Computed values

formula  space group  method  result  lab value
Ta2TiW  C2  GGA-PBEsol  theoretical density 14.72 g cm⁻³; mean NN distance 2.723 Å; average bond length from W to its 8 closest atoms 2.750 Å; average bond length from Ta to its 8 closest atoms 2.811 Å  -
Ge2Te5  C2/m  r²SCAN  theoretical density 5.565 g cm⁻³; mean NN distance 2.741 Å; unit-cell parameter a 14.04 Å; lattice parameter b 4.172 Å; unit-cell edge length c 9.888 Å; angle β between the conventional lattice vectors a and c 126.2 deg  -
Sb3Sc4Se  Pm-3m  r²SCAN  theoretical density 5.338 g cm⁻³; mean NN distance 2.895 Å; unit-cell parameter a 5.790 Å; average distance from the Sb site to its 6 nearest neighbors 2.895 Å  -
AsO2S4Sb3  Cm  rVV10  theoretical density 4.510 g cm⁻³; mean NN distance 2.286 Å; unit-cell parameter a 14.58 Å; lattice parameter b 3.800 Å; unit-cell edge length c 7.986 Å; angle β between the conventional lattice vectors a and c 91.93 deg  -
AgMgO3SV  P1  GGA-PBEsol  theoretical density 3.693 g cm⁻³; mean NN distance 1.901 Å; unit-cell parameter a 5.193 Å; lattice parameter b 5.336 Å; average distance from the Mg site to its 3 nearest neighbors 1.959 Å  -
CuHgInTe2S  P1  r²SCAN  theoretical density 6.424 g cm⁻³; mean NN distance 2.480 Å; unit-cell parameter a 7.493 Å; lattice parameter b 7.505 Å; unit-cell edge length c 7.514 Å; average bond length from Te to its 4 closest atoms 2.733 Å  -
Ca4O3  P-43m  r²SCAN  theoretical density 2.302 g cm⁻³; mean NN distance 2.273 Å; unit-cell parameter a 5.316 Å; average distance from the Ca site to its 3 nearest neighbors 2.273 Å  -
CsCl-type LiPd  -  r²SCAN  theoretical density 7.267 g cm⁻³; mean NN distance 2.562 Å; unit-cell parameter a 2.959 Å; average distance from the Li site to its 8 nearest neighbors 2.562 Å  a = 2.977 Å (diffraction)
AgF3K2  Immm  r²SCAN  theoretical density 3.898 g cm⁻³; mean NN distance 2.524 Å; unit-cell parameter a 3.668 Å; lattice parameter b 5.211 Å; unit-cell edge length c 10.83 Å; average distance from the K site to its 6 nearest neighbors 2.619 Å  -
Al4Ge2Sc3  P-62m  r²SCAN  theoretical density 3.993 g cm⁻³; mean NN distance 2.656 Å; unit-cell parameter a 6.867 Å; unit-cell edge length c 3.952 Å; average distance from the Sc site to its 11 nearest neighbors 2.992 Å  -
In2Rh  P4/mmm  GGA-PBEsol  theoretical density 8.872 g cm⁻³; mean NN distance 2.727 Å; unit-cell parameter a 4.561 Å; unit-cell edge length c 2.991 Å; shortest Rh–X distance (X any atom) 2.727 Å  -
BaBiCaPb  Pmmm  r²SCAN  theoretical density 7.085 g cm⁻³; mean NN distance 3.600 Å; unit-cell parameter a 4.752 Å; lattice parameter b 5.411 Å; unit-cell edge length c 5.411 Å; average distance from the Pb site to its 12 nearest neighbors 3.676 Å  -
TlIO3 (thallium iodate)  R3m  HSE06  theoretical density 6.576 g cm⁻³; unit-cell parameter a 6.365 Å; unit-cell edge length c 8.190 Å; average distance from the Tl site to its 12 nearest neighbors 3.300 Å  density = 6.8 g/cm³ (trigonal), a = 6.344, c = 7.925 Å (298 K, X-ray powder diffraction)
ZrNbVN3  Cm  r²SCAN  theoretical density 7.211 g cm⁻³; mean NN distance 2.140 Å; unit-cell parameter a 7.589 Å; lattice parameter b 2.960 Å; unit-cell edge length c 5.835 Å; angle β between the conventional lattice vectors a and c 103.2 deg  -
AsGa2Mg4N8P  Pm  r²SCAN  theoretical density 4.150 g cm⁻³; mean NN distance 1.828 Å; unit-cell parameter a 5.127 Å; lattice parameter b 6.236 Å; unit-cell edge length c 5.690 Å; angle β between the conventional lattice vectors a and c 90.07 deg  -
Cl4F2TiZr  I4/mmm  r²SCAN  theoretical density 2.652 g cm⁻³; mean NN distance 2.245 Å; unit-cell parameter a 7.025 Å; unit-cell edge length c 8.092 Å; average bond length from F to its 2 closest atoms 2.023 Å; average bond length from Cl to its 2 closest atoms 2.484 Å  -
Cd5MgS4Se2  Pmm2  r²SCAN  theoretical density 4.638 g cm⁻³; mean NN distance 2.537 Å; unit-cell parameter a 4.193 Å; lattice parameter b 12.59 Å; unit-cell edge length c 5.918 Å; average distance from the Mg site to its 4 nearest neighbors 2.516 Å  -
GaOTi  P4/nmm  r²SCAN  theoretical density 5.269 g cm⁻³; mean NN distance 1.826 Å; unit-cell parameter a 3.683 Å; unit-cell edge length c 6.207 Å; average distance from the Ga site to its 5 nearest neighbors 2.499 Å  -
CuO  F-43m  GGA-PBEsol  theoretical density 5.984 g cm⁻³; mean NN distance 1.928 Å; unit-cell parameter a 4.453 Å; average distance from the Cu site to its 4 nearest neighbors 1.928 Å  CuO (monoclinic, C2/c): density = 6.4 g/cm³ (298 K)
CoNZn3  P4/mmm  r²SCAN  theoretical density 7.180 g cm⁻³; mean NN distance 2.105 Å; average bond length from Co to its 2 closest atoms 1.815 Å; average bond length from Zn to its 2 closest atoms 2.298 Å  -
BaPt2Sn2  I4/mmm  r²SCAN  theoretical density 9.976 g cm⁻³; mean NN distance 2.869 Å; unit-cell parameter a 4.794 Å; unit-cell edge length c 11.08 Å; average distance from the Pt site to its 4 nearest neighbors 2.671 Å  -
MgS2Zn  R-3m  HSE06  theoretical density 2.765 g cm⁻³; mean NN distance 2.248 Å; unit-cell parameter a 3.957 Å; unit-cell edge length c 20.43 Å; average distance from the Zn site to its 2 nearest neighbors 2.124 Å  -
CGeTaZr  P-6m2  r²SCAN  theoretical density 9.731 g cm⁻³; mean NN distance 2.380 Å; unit-cell parameter a 3.277 Å; unit-cell edge length c 13.09 Å; average distance from the Ta site to its 3 nearest neighbors 2.216 Å  -
Mo2Nb6Pt3W  Immm  GGA-PBEsol  theoretical density 12.81 g cm⁻³; mean NN distance 2.739 Å; unit-cell parameter a 4.519 Å; lattice parameter b 6.399 Å; unit-cell edge length c 13.62 Å  -